Simulation summary

Ag2PbGeS4 (No. 40) by PBEsol → calculated band gap 0.00 eV; vs lab value: band gap = 1.82 eV (absorption onset)
Co2PtPd (No. 47), spin-paired calculation by LDA → calculated band gap 0.00 eV
Ga3AlO6 (No. 8), -3.6% uniaxial strain parallel to [010] by HSE06@PBE → calculated band gap 4.34 eV; vs lab value: Al0.5Ga1.5O3 (alloy, monoclinic beta, C2/m): band gap = 5.15 eV (film, XPS energy loss onset)
LaYTaNbO8 (No. 3), (001)-plane biaxial strain: +1.5%, cell clamped out of plane by PBE → calculated band gap 3.56 eV